Calculated properties

PbSnO3 (lead metastannate) (space group R-3c, No. 167) by HSE06 => calculated band gap 2.91 eV; vs measured: PbSnO3 (Fd-3m): band gap 2.8 eV (powder, UV-vis diffuse reflectance)
Al2As3In3Sb2 (space group R3m, No. 160), +1% [1-100] uniaxial strain by LDA => calculated band gap 0.00 eV